Simulation summary

Experiment gives Cu (Fm-3m) a volume of 11.50 Å³/atom (diffraction). PBEsol predicts that Cu in R-3m has a volume of 11.4 Å³/atom. PBEsol gives Cs2Cd2SSe2 in C2/m (ε_biax = -2% in the (100) plane) a volume of 31.8 Å³/atom. SG4 gives Ag2CdGeSeTe3 in Cm (ε_[100] = +2%, uniaxial) a volume of 29.8 Å³/atom. PET-MAD-S 1.6 (machine-learned potential) predicts that Sr2Li2HfSe5 in C2/m has a volume of 24.5 Å³/atom. r2SCAN predicts that CaPdGa2Si in I4mm has a volume of 18.6 Å³/atom. HSE06+D3(BJ) gives TeSe2 in C2/m (remark: doubtful: it relaxed to a cell whose proportions differ from the given one's by over 8%) a volume of 25.7 Å³/atom. In the lab, FeAs2 (Pnnm) at ambient pressure shows a volume of 15.24 Å³/atom (diffraction). r2SCAN gives loellingite FeAs2 (at 2 gigapascals) a volume of 14.8 Å³/atom. MS-PBEl predicts that Sc2SeS in R3m has a volume of 19.4 Å³/atom. PBEsol predicts that Hf2Sn in I4/mcm has a volume of 21.6 Å³/atom. AM05 gives YSH in P-6m2 (ε_biax = -1.6% in the (11-20) plane) a volume of 14.2 Å³/atom. PBEsol predicts that Sr2Au3Ge in R-3m (ε_biax = -1.5% in the (0001) plane) has a volume of 21.6 Å³/atom. r2SCAN gives BaLaCuS3 in Cmcm a volume of 25.3 Å³/atom. HSE06 predicts that Ba2Cu2MnO2Se2 in I4/mmm has a volume of 18.9 Å³/atom. HSE06 predicts that W6B3C in Amm2 has a volume of 11.3 Å³/atom. r2SCAN predicts that LiScNiSi in F-43m (ε_biax = +1.2% in the (001) plane) has a volume of 13.3 Å³/atom. PBEsol predicts that ZnCdGa4O8 in F-43m has a volume of 11.0 Å³/atom. r²SCAN+rVV10 predicts that Na2MoBr6 in R-3 (ε_[11-20] = -3%, uniaxial) has a volume of 28.0 Å³/atom. vdW-DF3-opt2 gives HgGaSTe in P-3m1 a volume of 25.4 Å³/atom. sX-LDA gives SnZnSe2 in P63mc a volume of 27.2 Å³/atom. r2SCAN gives In2Al3As5 in R3m a volume of 25.0 Å³/atom. BEEF-vdW gives NbSbS in Immm a volume of 20.8 Å³/atom. r2SCAN gives TaCoGe in P4/nmm a volume of 14.0 Å³/atom. r2SCAN gives CaInO2Cl in C2/m a volume of 18.2 Å³/atom. HSE06 predicts that W2RuPt in Pmmm has a volume of 14.8 Å³/atom. r²SCAN+D3(BJ)-ATM gives Ti3RuPd4 in P4/mmm a volume of 14.9 Å³/atom. SCAN+rVV10 gives HfPt2Ga in P63/mmc a volume of 16.4 Å³/atom. r²SCAN+D3(BJ) gives InGa3Te3Se in P3m1 (ε_biax = -1.5% in the (0001) plane) a volume of 29.6 Å³/atom. r2SCAN gives Ga3NSbAs in Cc a volume of 20.0 Å³/atom. GFN1-xTB (tight binding) predicts that TiMoSSe3 in P3m1 (remark: doubtful: it relaxed to a cell whose proportions differ from the given one's by over 8%) has a volume of 19.2 Å³/atom. SevenNet-l3i5 (machine-learned potential) predicts that LiNaNb2S6 in Pmm2 has a volume of 27.3 Å³/atom. optB88-vdW predicts that marcasite-type RuN2 has a volume of 9.2 Å³/atom. HISS gives W3Mn in Cmmm (remark: doubtful) a volume of 15.7 Å³/atom.